First-principles data

Q: What does PBE+D3(BJ) give for a nanosheet of P-aurous bromide (5-layer stack)?
A: The CBM depth below vacuum is 3.74 eV.

Task: estimate the PBE result for a neutral hydrogen interstitial defect in TaNbO5 in Pmm2, No. 25 (28-atom supercell).
Answer: calculated widest DOS gap near the Fermi level E_F 0.701 eV and calculated HOMO-LUMO energy gap ΔE_HL 0.701 eV

Task: estimate the PBE result for indium at the lithium position in Li2Sn5 in P4/mbm, No. 127 (sublattice concentration 1/8) (remark: doubtful).
Answer: electronic density of states near the Fermi level (within about 0.4 eV) 0.378 states/eV per atom

Task: estimate the RPBE result for the (10-10) face of wurtzite boron nitride (13.3 Å thick).
Answer: calculated lowest direct bandgap 4.670 eV
In the lab, BN (hexagonal layered, P63/mmc) shows a smallest direct gap of 6.36 eV (film, 300 K, photocurrent excitation spectroscopy).

Task: estimate the PBE result for ζ-Nb4C3.
Answer: electronic density of states near the Fermi level (within about 0.4 eV) 0.347 states/eV per atom

Task: estimate the PBE result for cubic perovskite barium lithium fluoride (remark: doubtful).
Answer: hole eff. mass (directional harmonic avg.) 1.872 mₑ

Task: estimate the AM05 result for La2BiO2 in I4/mmm, No. 139.
Answer: electronic density of states near the Fermi level (within about 0.4 eV) 0.170 states/eV per atom

Q: What does PBE give for gallium at the lead position (7-fold site) in SrCa2MgPb2 in Pmn21, No. 31 (dopant: Ga, 25%)?
A: The calculated HOMO-LUMO energy gap ΔE_HL is 0.000 eV.

Task: estimate the HSEsol result for LiZnPTe3Se in P1, No. 1 (remark: doubtful: the cells may differ in a second way, such as a distortion that only some of them made, so their differences needn't come from the stated change).
Answer: calculated band gap E_g 1.16 eV

Task: estimate the PBE result for a neutral hydrogen interstitial defect in AlBN2 in P3m1, No. 156 (36-atom simulation cell, -1% equibiaxial strain parallel to (0001)).
Answer: net magnetic moment of the simulation cell (spin only) 1 μB and maximum local spin moment 0.281 μB

Task: estimate the optB88-vdW result for a nanosheet of copper tungsten sulfide in P-42m, No. 111 (layer number N = 1).
Answer: ionization potential (IP) 5.94 eV

Task: estimate the PBEsol result for the (111) surface of Pt3Hg in Pm-3m (6.9 Å film).
Answer: surface energy γ 1.29 J/m²